{"formula": "Mg2ScTa", "sg": "Pmm2", "case": "+1.6% biaxial strain in the (001) plane", "xc": "PBEsol", "volume per atom [Å³ per atom]": 20.5}
{"formula": "α-cristobalite germanium dioxide", "case": "ε_[110] = -0.5%, uniaxial", "xc": "PBEsol", "volume per atom [Å³ per atom]": 14.8, "expt.": "unstrained GeO2 (P42/mnm): volume = 9.26 Å³/atom (diffraction)"}
{"formula": "ordered Mg0.75Zn0.25Se", "sg": "Pm-3m, no. 221", "xc": "LDA", "volume per atom [Å³ per atom]": 19.1}
{"formula": "LiI", "sg": "I4/mmm", "xc": "rev-vdW-DF2", "volume per atom [Å³ per atom]": 31.7, "expt.": "LiI (Fm-3m): volume = 27.00 Å³/atom (diffraction)"}
{"formula": "Pd5IrGeSi2", "sg": "Amm2, no. 38", "xc": "PET-OMAD-S (machine-learned potential)", "volume per atom [Å³ per atom]": 14.3}
{"formula": "TaNb2N3", "sg": "P-3m1, no. 164", "xc": "PBE", "volume per atom [Å³ per atom]": 10.8}
{"formula": "ordered CdS0.5Se0.5", "sg": "P3m1, no. 156", "xc": "PBE", "volume per atom [Å³ per atom]": 27.7}
{"formula": "Mg2Pb2SeTe3", "sg": "Fmm2, no. 42", "xc": "PBE", "volume per atom [Å³ per atom]": 39.7}
{"formula": "Pb3Hf2SnO9", "sg": "P3m1, no. 156", "xc": "MACE-MPA-0 (machine-learned potential)", "volume per atom [Å³ per atom]": 14.5}
{"formula": "SnPt2S6", "sg": "P-31m, no. 162", "case": "+1% (0001) biaxial strain", "xc": "PBE+D3(BJ)", "volume per atom [Å³ per atom]": 20.3}
{"formula": "Ga2Al2Sb3As", "sg": "R3m, no. 160", "case": "+1% (11-20) biaxial strain", "xc": "CHGNet 0.3.0 (machine-learned potential)", "volume per atom [Å³ per atom]": 28.1}
{"formula": "AuGaS2", "sg": "P-6m2, no. 187", "xc": "PBE+D3(BJ)", "volume per atom [Å³ per atom]": 22.9}
{"formula": "LaYCu2Sb4", "sg": "P4mm, no. 99", "case": "+2.4% (110) biaxial strain", "xc": "PBEsol", "volume per atom [Å³ per atom]": 23.8}
{"formula": "double perovskite Cs2AgInF6", "xc": "MACE-MPA-0+D3(BJ) (machine-learned potential)", "volume per atom [Å³ per atom]": 19.3}
{"formula": "ScInN2", "sg": "P4/mmm", "case": "at 3 GPa", "xc": "MS2", "volume per atom [Å³ per atom]": 11.9}
{"formula": "AgInPCl", "sg": "P3m1, no. 156", "case": "+3% (10-10) biaxial strain", "xc": "PET-OMAD-S+D3(BJ) (machine-learned potential)", "volume per atom [Å³ per atom]": 25.6}
{"formula": "ordered Sn0.5Ge0.25Si0.25", "sg": "P-4m2, no. 115", "case": "-0.5% (001) biaxial strain", "xc": "MACE-MPA-0 (machine-learned potential)", "volume per atom [Å³ per atom]": 27.7}
{"formula": "PbSi5N8", "sg": "R-3m, no. 166", "case": "+1.5% (0001) biaxial strain", "xc": "r2SCAN", "volume per atom [Å³ per atom]": 9.6}
{"formula": "TiCoNiSi6", "sg": "I4mm, no. 107", "case": "ε_[100] = +3%, uniaxial", "xc": "CHGNet 0.3.0 (machine-learned potential)", "volume per atom [Å³ per atom]": 14.3}
{"formula": "KLaSn2O6", "sg": "P4/mmm, no. 123", "case": "+2% (110) biaxial strain", "xc": "PBEsol+SOC", "volume per atom [Å³ per atom]": 13.7}
{"formula": "Sn6Ge5Si", "sg": "Cm", "xc": "r²SCAN+SOC", "volume per atom [Å³ per atom]": 28.5}
{"formula": "MgTiPBr", "sg": "Pmm2, no. 25", "xc": "PBEsol", "volume per atom [Å³ per atom]": 25.0}
{"formula": "CaZn2NSb", "sg": "Pmmm, no. 47", "case": "under 1.5 GPa pressure", "xc": "PBEsol", "volume per atom [Å³ per atom]": 17.1}
{"formula": "AgMg", "sg": "R-3m, no. 166", "xc": "MACE-MPA-0 (machine-learned potential)", "volume per atom [Å³ per atom]": 19.0, "expt.": "AgMg (Pm-3m): volume = 16.85 Å³/atom (diffraction)"}
{"formula": "silicon", "sg": "C2/m, no. 12", "case": "ε_[100] = +3.6%, uniaxial", "xc": "PBE", "volume per atom [Å³ per atom]": 21.8, "expt.": "unstrained Si (Fd-3m): volume = 20.02 Å³/atom (300 K, diffraction)"}
{"formula": "zinc-blende hafnium nitride", "case": "-1.2% (001) biaxial strain", "xc": "PET-MAD-S 1.6 (machine-learned potential)", "volume per atom [Å³ per atom]": 14.5, "expt.": "unstrained HfN (Fm-3m): volume = 11.53 Å³/atom (diffraction)"}
{"formula": "manganese aluminum boride MAB phase", "sg": "Cmmm, no. 65", "xc": "PBE", "volume per atom [Å³ per atom]": 9.1, "expt.": "volume = 9.35 Å³/atom (diffraction)"}
{"formula": "YSc4N5", "sg": "Immm, no. 71", "case": "+1.6% (001) biaxial strain", "xc": "PBEsol", "volume per atom [Å³ per atom]": 12.1}
{"formula": "TiSi2O6", "sg": "C222, no. 21", "xc": "optB88-vdW", "volume per atom [Å³ per atom]": 15.8}
{"formula": "TiNbAl6", "sg": "P4/mmm, no. 123", "xc": "PET-OMat-S (machine-learned potential)", "volume per atom [Å³ per atom]": 15.9}
{"formula": "GeSiN2O", "sg": "Cc, no. 9", "xc": "PBE", "volume per atom [Å³ per atom]": 13.2}
{"formula": "ordered GaTe0.5S0.5", "sg": "R-3m, no. 166", "xc": "PBEsol", "volume per atom [Å³ per atom]": 20.8}